- TiSe2 (I41/amd): revTPSS volume per atom 21.9 A^3/atom; vs measured: TiSe2 (P-3m1): volume = 21.60 Å³/atom (diffraction)
- ZnO (zinc oxide) (F4̄3m): GGA-PBEsol volume per atom 11.8 A^3/atom; vs measured: ZnO (P63mc): volume = 11.80 Å³/atom (diffraction)